DFT results

compound; space group; system; functional; remark; volume per atom [Å3/atom]; experiment
CaCoIn; Pnma, #62; pressurized to 0.5 GPa; GGA-PBEsol; -; 19.9; -
Co5B2; Cmmm; -; r²SCAN; doubtful: it relaxed to a cell whose proportions differ from the given one's by over 8%; 9.2; -
Ti5CN4; R-3m, #166; -; r²SCAN; -; 9.7; -
MgZn2F6; P-31m, #162; -; DFT-LDA; -; 10.5; -
Hf5AlC2; P-6m2; -; PET-OMat-S (machine-learned potential); -; 17.4; -
NbPt4S6Se4; P3m1, #156; uniaxially strained by +1.6% along [11-20]; rev-vdW-DF2; -; 19.7; -
La4SbP2Te; P2/m; -; r²SCAN; -; 31.1; -
CuZnS2; P3m1, #156; -; SevenNet-l3i5 (machine-learned potential); -; 19.0; -
C5H6N2O5; P-1, #2; -; r2SCAN+D3(BJ); -; 9.0; volume 9.51 Å³/atom (298 K, diffraction)
BaSrTe2; P4/mmm, #123; -; HSE; -; 40.8; -
Co2Ag3Al3; P4/mmm, #123; pressurized to 5 GPa; GGA-PBEsol; -; 13.5; -
KInP2S7; C2, #5; pressurized to 1 GPa; r²SCAN; -; 24.4; KInP2S7 (C2) at ambient pressure: volume 24.74 Å³/atom (diffraction)